Simulation summary

Ba₃SiI₂ (space group Fddd), (010) face, 3.5 Å thick film by hybrid DFT (HSE06) => calculated min. direct gap 0.944 eV
Ag₃Te (space group Pm3̄m), (111) face, 9.8 Å thick film by DFT (PBEsol) => WF 4.60 eV
Bi₂SSeI₂ (space group Pm) by HSE06+D3 => average layer-to-layer distance 6.898 Å
Y₂Pd₄Sn (space group R3̄m) by PET-OMat-S (machine-learned potential) => average volume per atom 20.4 Å3/atom
La₄Zn₂In (space group R3̄m), (101̄1) face, 8.9 Å thick film by r2SCAN+SOC => WF 2.82 eV
ZrPd₆Bi (space group P4/mmm), neutral Zr antisite on the Pd site (next to 8 Pd and 4 Zr), supercell of 32 atoms by DFT (r2SCAN) => average outward movement of the atoms coordinating the defect site 0.038 Å, maximum atomic displacement in the host lattice 0.178 Å
Bi2Pd (space group Fm-3m), (110) surface, 14.3 Å film by r2SCAN+SOC => calculated energy gap 0.00 eV; vs experiment: bulk Bi2Pd (phase not stated): band gap = 0 eV (a metal, no gap)
Ta₂MoVS₈ (space group Pmm2) by HSE06+D3(BJ) (remark: doubtful: the cell isn't fully relaxed) => DOS near E_F (about ±0.4 eV) 0.174 states/eV per atom, spin polarization near E_F 5.26 %, highest spin magnetic moment among all atomic sites 1.415 μ_B
BeHg3S4 (space group Cm), neutral S vacancy (site 4 of 4), 32-atom cell, from the pure elements by hybrid DFT (HSE06) (remark: doubtful: it includes the strain energy of another functional's geometry) => energy of formation 0.94 eV
Hf₂ZrS₄Se₂ (space group C2), 2D slab, 1-layer slab by r2SCAN+D3(BJ) => E_vac − E_VBM 6.42 eV
Ti₂Si₃ (space group Fmmm) by DFT (r2SCAN) => DOS near E_F (about ±0.4 eV) 0.330 states/eV per atom
chromium selenide bromide (space group Pmmn) by rVV10+SOC => magnetization M 1.00 μB/atom
Pd₇GaAs₂ (space group I4/mmm), neutral As vacancy, supercell of 30 atoms by DFT (PBEsol) => DOS near E_F (about ±0.4 eV) 0.394 states/eV per atom
Ti₂AgAl₃ (space group P3m1), (112̄0) face, 4.4 Å thick film by EAM (force field) => surface formation energy 1.25 J/m²
Al₅Ga₃P₄As₄ (space group Cm) by DFT (r2SCAN) => conduction-band effective mass 0.24 mₑ
ordered W₀.₅Mo₀.₅S₂ (space group Pc) by GW (G0W0 from PBEsol) => calculated energy gap 1.39 eV; vs experiment: W0.5Mo0.5S2 (alloy, P63/mmc): band gap = 1.4 eV (photoluminescence at ambient conditions)
tetragonal yttrium dicarbide, N-on-C substitution, 1/16 substitution by DFT (LDA) (remark: doubtful: it includes the strain energy of another functional's geometry) => substitutional energy -1.79 eV
zinc tantalate (space group P4₂/mnm), Bi-on-Ta substitution, 1/8 substitution by DFT (LDA) => calculated maximum gap around the Fermi energy 1.455 eV, calculated E_LUMO − E_HOMO 1.455 eV; vs experiment: undoped ZnTa2O6 (Pbcn): band gap = 4.36 eV
SrCuO₂ (space group Cmmm) by DFT (PBEsol) => bulk modulus K 123 GPa
rubidium tin trichloride (space group Amm2), (010) face, 15.2 Å thick film by PBEsol+D3 (remark: doubtful: the cells may differ in a second way, such as a distortion that only some of them made, so their differences needn't come from the stated change) => conduction band minimum below the vacuum level 3.10 eV
BeAg₂Cl₄ (space group I4̄2m) by DFT (r2SCAN) (remark: doubtful) => harmonic average of the effective mass of holes over crystal directions 1.693 mₑ
SrInGaO₄ (space group Imma) by MACE-MPA-0 (machine-learned potential) => G_Hill 34.12 GPa, E_VRH 93.29 GPa, maximum zone-centre vibrational frequency of the computational cell 597.4 cm-1, alloy formation enthalpy from the Fd3̄m parent compounds SrIn₂O₄ and SrGa₂O₄ 9.928 meV per atom, Hill-averaged Poisson ratio 0.367, longitudinal sound velocity v_l (polycrystalline) 5.413 km/s
CdZn₂O₃ (space group Pm), Fe-on-Zn substitution (site 2 of 4), 1/8 substitution by BEEF-vdW (remark: doubtful: the moment doesn't fit the electron count, so bands are partly filled on this k-mesh) => cell spin magnetic moment 4.496 μ_B, highest spin magnetic moment among all atomic sites 3.687 μ_B
TaW3S2Se6 (space group P3m1) by OFR2 => DOS near E_F (about ±0.4 eV) 0.201 states/eV per atom
V₆GeSb (space group Pm3̄), Si-on-Sb substitution, 1/4 substitution by PET-OMat-S (machine-learned potential) => substitutional energy -1.20 eV
Ge₂Bi₂Se₅ (space group Cm), (010) face, 11.5 Å thick film by HSEsol => E_vac − E_VBM 5.12 eV
Cs₂Ba₃Cu₂Sb₂S₁₀ (space group P1̄) by AK13 => calculated maximum gap around the Fermi energy 1.775 eV, calculated E_LUMO − E_HOMO 1.775 eV
TiCo (space group Cmcm) by SevenNet-0 (machine-learned potential) => average volume per atom 13.4 Å3/atom
Ti₈In (space group I4/mmm) by MACE-MPA-0 (machine-learned potential) => formation energy from the elements -0.04 eV atom⁻¹
Co₂PdAl₃ (space group P4/mmm), (110) face, 4.0 Å thick film by DFT (r2SCAN) => WF 4.81 eV
Y₄CuIn (space group P2₁/m), (010) face, 10.4 Å thick film by r2SCAN+SOC => DOS near E_F (about ±0.2 eV) 1.081 states/eV per atom
monoclinic Y2O3 (space group C2/m), As substituting for O (site 5 of 5), 1 in 18 by DFT (r2SCAN) => cell spin magnetic moment 1 μ_B, highest spin magnetic moment among all atomic sites 0.444 μ_B